DFT results

| Crystal | Symmetry | Case | Method | Remark | Result | expt. |
|---|---|---|---|---|---|---|
| SnGeSeTe | R3m | - | PBEsol | - | lowest optical phonon at the zone centre (negative if imaginary) 71.31 cm⁻¹ | - |
| Ti3CN2 (010) | Immm | film 8.5 angstroms in thickness | optB88-vdW | doubtful: it includes the strain energy of another functional's geometry | surface energy 1.64 J/m² | - |
| ZrVP | Pnma | - | PBE | - | density of states within about 0.4 eV of the Fermi level 0.500 states/eV per atom | - |
| NbWTe3S | - | free-standing 2D crystal | PBE | doubtful: it includes the strain energy of another functional's geometry | formation energy -0.36 eV per atom | - |
| YAgF4 (11-20) | R-3m | film 6.0 angstroms in thickness | LDA | doubtful: it includes the strain energy of another functional's geometry | surface energy 0.77 J/m² | - |
| Pd5PtGe3 | Amm2 | - | PBEsol | - | formation energy -0.56 eV per atom | - |
| HfWO4 | Pmmm | - | PBEsol | - | lattice constant a 3.025 Å; lattice constant b 6.820 Å; lattice constant c 6.836 Å; density 10.04 g/cm³; mean distance to the nearest neighbour 2.017 Å; shortest distance between two atoms 1.983 Å | - |
| cubic GaP (110) | - | film 7.8 angstroms in thickness | PBE | - | electron affinity 4.08 eV | electron affinity 3.45 eV (single crystal, (110) face, cleaved surface, approximate preliminary value, photoemission) |
| BaAg2S2 (10-11) | P-3m1 | film 13.5 angstroms in thickness | HSE06@PBE | - | computed band gap 1.95 eV | - |
| WMoSe2Te2 | P3m1 | neutral Se on the Mo site, 24-atom supercell, elemental reference states | LDA | doubtful: it includes the strain energy of another functional's geometry | formation energy 3.76 eV | - |
| Ta2NbGe6 | C222 | - | SCAN | - | density of states within about 0.4 eV of the Fermi level 0.335 states/eV per atom | - |
| BaCaSi4 | C2221 | - | PET-MAD-S 1.6 (machine-learned potential) | - | formation energy -0.40 eV per atom | - |
| Cd3S2Se | P3m1 | neutral Se vacancy (site 1 of 2), 36-atom cell, from the pure elements | PBE | - | formation energy 2.56 eV | - |
| MgZnSe2 | P3m1 | - | PET-MAD-S 1.6 (machine-learned potential) | - | formation energy -1.15 eV per atom | - |
| HfZrTi2N4 | I-4m2 | neutral Ti vacancy (site 2 of 2), 32-atom cell | r2SCAN | - | density of states within about 0.4 eV of the Fermi level 0.359 states/eV per atom | - |
| CoNiCu | I4mm | - | EAM (force field) | - | volume 11.3 Å³ per atom | - |
| rh-In2O3 (0001) | - | film 7.4 angstroms in thickness | HSE06@PBE | - | computed smallest direct gap 2.908 eV | bulk In2O3 (bixbyite, Ia-3): optical gap 3.71 eV |
| In3GaSbN3 | Pm | - | PET-OMat-S (machine-learned potential) | - | volume 18.3 Å³ per atom | - |
| wurtzite AlAs (10-10) | P63mc | film 6.9 angstroms in thickness | PBEsol | - | ionization energy 5.42 eV | AlAs (F-43m): ionisation energy 6 eV |
| alpha-PbO2-type GeO2 | - | Ge-site Ag, 25% Ag substitution | PBEsol | doubtful: the moment doesn't fit the electron count, so bands are partly filled on this k-mesh | computed widest gap near the Fermi level 0.948 eV; computed gap between filled and empty levels 0.000 eV | undoped GeO2 (rutile, P42/mnm): band gap 4.68 eV (10 K, optical absorption) |
| Sc2InGa2N5 | Cm | - | vdW-DF-cx | doubtful: it includes the strain energy of another functional's geometry | formation energy -1.05 eV per atom | - |
| vacancy-ordered double perovskite Cs2SnCl6 (111) | - | film 11.9 angstroms in thickness | PBEsol | - | ionization energy 6.85 eV | - |
| TiWGe2Si2 (110) | F222 | film 4.1 angstroms in thickness | rev-vdW-DF2 | - | density of states within about 0.2 eV of the Fermi level 0.343 states/eV per atom | - |
| GeSe2 (110) | I-42d | film 6.4 angstroms in thickness | LDA | - | computed smallest direct gap 1.438 eV | bulk GeSe2 (P21/c): band gap 2.5 eV (crystalline) |